Computed values

## rutile TiO2 with 1 Ti replaced by Si in a supercell of 8 formula units, (110) film at 0% biaxial strain, space group C2/m, the ideal rutile cell's axes a ≤ b
r2SCAN+rVV10 results
remark: not checked against measurements; for one orientation of the dopants
unit-cell edge length a: 4.539 Å
unit-cell edge length b: 4.539 Å
c-axis lattice constant: 2.921 Å
V/f.u.: 30.09 Å^3
largest departure of a unit-cell angle from 90°: 0.2 degrees

## bulk fcc Ag, stress-free
r2SCAN+rVV10 results
remark: not checked against measurements
lattice constant a: 4.084 Å

## random fcc Ag0.5Au0.5 solid solution
r2SCAN results
unit-cell edge length a: 4.113 Å
average Ag-Ag bond length: 2.907 Å
mean nearest-neighbour Ag-Au distance: 2.906 Å
average Au-Au bond length: 2.915 Å

## polar orthorhombic (Pca21) ZrO2 with Al on 12.5% of the cation sites, Ti on 6.25% of the cation sites and compensating vacancies on 3.12% of the O sites, stress-free, one quasi-random Zr26Al4Ti2O62 cell
LDA results
remark: not checked against measurements
unit-cell edge length a: 5.183 Å
cell parameter b: 4.953 Å
c-axis lattice parameter: 5.016 Å

## random fcc Cu0.917Ga0.083 solid solution
r2SCAN results
unit-cell edge length a: 3.601 Å
average Cu-Cu bond length: 2.543 Å
mean nearest-neighbour Cu-Ga distance: 2.558 Å
average Ga-Ga bond length: 2.705 Å

## Ruddlesden-Popper Ba2HfO4, (001) film at -2% biaxial strain, space group I4/mmm, the ideal Ruddlesden-Popper cell's axes a ≤ b
PBEsol results
remark: not checked against measurements
unit-cell edge length a: 4.066 Å
unit-cell edge length b: 4.066 Å
c-axis lattice constant: 13.525 Å
V/f.u.: 111.80 Å^3
average bond angle at anions shared by neighboring octahedra: 180.0 degrees

## ZnO (wurtzite, P6_3mc), (0001) film at -3% biaxial strain
r2SCAN results
remark: not checked against measurements
unit-cell edge length a: 3.138 Å
c-axis lattice parameter: 5.365 Å

## wurtzite ZnO with Ca on 8.33% of the cation sites, (0001) film at -1% biaxial strain, one quasi-random Zn44Ca4O48 cell
PBEsol results
remark: not checked against measurements
unit-cell edge length a: 3.240 Å
c-axis lattice parameter: 5.289 Å

## sphalerite-structure AlN:In (50 at.% of cations), stress-free, one quasi-random Al24In24N48 cell
r2SCAN results
remark: not checked against measurements
unit-cell edge length a: 4.676 Å

## GaN (wurtzite), Gd content 25% of cation sites, stress-free, one quasi-random Ga36Gd12N48 cell
PBEsol results
remark: not checked against measurements
unit-cell edge length a: 3.349 Å
c-axis lattice parameter: 5.304 Å

## As1 Cu3 S4 in #215
r2SCAN results
lattice parameter along the a axis: 5.260 Å

## B2 LaMg in #221
RPBE results
lattice parameter along the a axis: 4.017 Å
experimental value: a = 3.973 Å (CsCl type)

## layered hexagonal (held flat) GaN with Zn on 25% of the cation sites and Ti on 25% of the cation sites, stress-free, one quasi-random Ga24Zn12Ti12N48 cell
LDA results
remark: not checked against measurements
unit-cell edge length a: 3.341 Å
c-axis lattice parameter: 4.506 Å

## Hf0.5Zr0.5O2:Gd (Pca2₁, 12.5% cation-site substitution, 3.12% of O sites vacant for charge balance), stress-free, one quasi-random Hf14Zr14Gd4O62 cell
r2SCAN results
remark: not checked against measurements
unit-cell edge length a: 5.285 Å
cell parameter b: 5.098 Å
c-axis lattice parameter: 5.150 Å

## (001)-oriented TiO2/HfO2 superlattice in the rutile structure, 1 and 1 cation planes in turn, stress-free, space group Cmm2, the ideal rutile cell's axes a ≤ b
LDA results
remark: not checked against measurements
unit-cell edge length a: 4.668 Å
unit-cell edge length b: 4.668 Å
c-axis lattice constant: 3.095 Å
V/f.u.: 33.71 Å^3
largest departure of a unit-cell angle from 90°: 1.0 degrees

## Hf0.5Zr0.5O2:Ce (Pca2₁, Ce on 12.5% of cation sites), stress-free, one quasi-random Hf14Zr14Ce4O64 cell
PBEsol results
unit-cell edge length a: 5.277 Å
cell parameter b: 5.087 Å
c-axis lattice parameter: 5.116 Å

## polar orthorhombic (Pca21) Hf0.5Zr0.5O2 with Sr on 3.12% of the cation sites and compensating vacancies on 1.56% of the O sites, (001) film at +1% biaxial strain, one quasi-random Zr16Hf15SrO63 cell
PBEsol results
remark: not checked against measurements
unit-cell edge length a: 5.305 Å
cell parameter b: 5.090 Å
c-axis lattice parameter: 5.049 Å

## AlN:Be,O (rock salt, Be cation fraction 2.08%, O anion fraction 2.08%), stress-free, one quasi-random Al47BeN47O cell
r2SCAN results
remark: not checked against measurements
unit-cell edge length a: 4.035 Å

## cation-deficient rocksalt AlN with 12.5% Zr and 4.17% compensating vacancies on the cation sublattice, stress-free, one quasi-random Al40Zr6N48 cell
r2SCAN+rVV10 results
remark: not checked against measurements
unit-cell edge length a: 4.136 Å

## wurtzite GaN with Lu on 8.33% of the cation sites, (0001) film at 0% biaxial strain, one quasi-random Ga44Lu4N48 cell
r2SCAN results
remark: not checked against measurements
unit-cell edge length a: 3.228 Å
c-axis lattice parameter: 5.216 Å

## GaN in the flat-layer P6_3/mmc-type hexagonal structure (planarity imposed), with Ca on 4.17% and Zr on 4.17% of cation sites, stress-free, one quasi-random Ga44Ca2Zr2N48 cell
LDA results
remark: not checked against measurements
unit-cell edge length a: 3.329 Å
c-axis lattice parameter: 4.646 Å

## CaTiO3 with the perovskite structure, (110) film at -2% biaxial strain, space group Pnma, pseudocubic axes a ≤ b
LDA results
remark: not checked against measurements
unit-cell edge length a: 3.773 Å
unit-cell edge length b: 3.773 Å
c-axis lattice constant: 3.692 Å
V/f.u.: 52.50 Å^3
average bond angle at anions shared by neighboring octahedra: 152.1 degrees
largest departure of a unit-cell angle from 90°: 2.4 degrees

## B3-type GaN with cation-site occupancies of 25% Sr and 25% Sn, stress-free, one quasi-random Ga24Sr12Sn12N48 cell
r2SCAN results
remark: not checked against measurements
unit-cell edge length a: 4.880 Å

## AlN (wurtzite), Lu content 33.3% of cation sites, (0001) film at 0% biaxial strain, one quasi-random Al32Lu16N48 cell
r2SCAN results
remark: not checked against measurements
unit-cell edge length a: 3.316 Å
c-axis lattice parameter: 5.125 Å

## La,Ce-codoped polar orthorhombic (Pca2_1) ZrO2 with La on 12.5% and Ce on 6.25% of the cation sites and compensating vacancies on 3.12% of the O sites, stress-free, one quasi-random Zr26La4Ce2O62 cell
LDA results
remark: not checked against measurements; the polar phase is strongly distorted
unit-cell edge length a: 5.227 Å
cell parameter b: 5.135 Å
c-axis lattice parameter: 5.137 Å

## lanthanum nickel carbide in #38, axes a < b < c
r2SCAN results
lattice parameter along the a axis: 4.013 Å
cell parameter along the b axis: 4.535 Å
c-axis lattice parameter: 6.117 Å
experimental value: a = 3.957, b = 4.561, c = 6.199 Å (orthorhombic CeNiC2 type, 300 K, neutron powder diffraction, on the paper's own axes)

## cation-anion co-doped bulk GaN in the graphite-like hexagonal phase (sheets held planar, Mg replacing 8.33% of cations and O replacing 8.33% of anions), stress-free, one quasi-random Ga44Mg4N44O4 cell
PBEsol results
remark: not checked against measurements
unit-cell edge length a: 3.328 Å
c-axis lattice parameter: 4.664 Å

## gallium-doped Al0.67Sc0.33N, hexagonal BN-like polymorph with planarity enforced, 8.33% cation-site doping, clamped to the wurtzite phase's (0001) plane at +2% biaxial strain, one quasi-random Al28Sc16Ga4N48 cell
LDA results
remark: not checked against measurements
unit-cell edge length a: 3.313 Å
c-axis lattice parameter: 4.366 Å

## Al0.75Sc0.25N:Zr with compensating cation vacancies, layered hexagonal with the layers fixed flat, cation-site fractions 6.25% Zr and 2.08% vacant, stress-free, one quasi-random Al32Sc12Zr3N48 cell
LDA results
remark: not checked against measurements
unit-cell edge length a: 3.407 Å
c-axis lattice parameter: 4.251 Å

## (001)-oriented TiO2/SiO2 superlattice in the rutile structure, 3 and 3 cation planes in turn, stress-free, space group Amm2, the ideal rutile cell's axes a ≤ b
PBEsol results
remark: not checked against measurements
unit-cell edge length a: 4.377 Å
unit-cell edge length b: 4.377 Å
c-axis lattice constant: 2.847 Å
V/f.u.: 27.27 Å^3
largest departure of a unit-cell angle from 90°: 0.5 degrees

## wurtzite ZnO with 4.17% Li and 4.17% Al on the cation sublattice, stress-free, one quasi-random Zn44Li2Al2O48 cell
r2SCAN results
remark: not checked against measurements
unit-cell edge length a: 3.224 Å
c-axis lattice parameter: 5.189 Å

## wurtzite AlN with 25% Ca and 25% Zr on the cation sublattice, stress-free, one quasi-random Al24Ca12Zr12N48 cell
HSE06 results
remark: not checked against measurements
unit-cell edge length a: 3.430 Å
c-axis lattice parameter: 5.147 Å